rigid-ion Morse (force field) gives O2Si [No. 155] (remark: without LO-TO splitting) a top zone-centre optical mode of 1042 cm^-1. Experiment gives O2Si (P42/mnm) a highest zone-centre phonon of 966.2 cm⁻¹ (Raman).
r2SCAN gives AlB3N4 [No. 44] (3 GPa) (remark: doubtful) an electron band mass of 0.83 m0.
LDA gives gallium aluminum arsenide (Ga2AlAs3) [No. 119] (uniaxial strain ε = +3% along [110]) a calculated direct band gap of 0.250 eV.
PBE gives molybdenum nickel boride (Mo3NiB3) [No. 63] a magnetic moment per atom of 0.00 μ_B/atom.
PBE predicts that intermetallic CoNi5Cu2Al8 [No. 65] has a DOS within ~0.4 eV of EF of 0.403 states/eV per atom.
PBE gives silver cobalt oxide (AgCoO2) [No. 166] (uniaxial strain ε = +1.5% along [0001]) (remark: without LO-TO splitting) a top zone-centre optical mode of 598 cm^-1.
LDA predicts that indium gallium arsenide (InGa2As3) [No. 6] (ordered Pm structure with 50% unlike-atom pairs) (remark: doubtful: it includes the strain energy of another functional's geometry) has a heat of formation of -0.26 eV atom⁻¹.
MACE-MPA-0 (machine-learned potential) predicts that MgHfFe2Pt2 [Imm2] (+2% biaxial strain in the (001) plane, other dimensions held) has a strain-induced change in total energy of 14.02 meV atom⁻¹ and an average in-plane stress (tensile positive) of 6.691 GPa.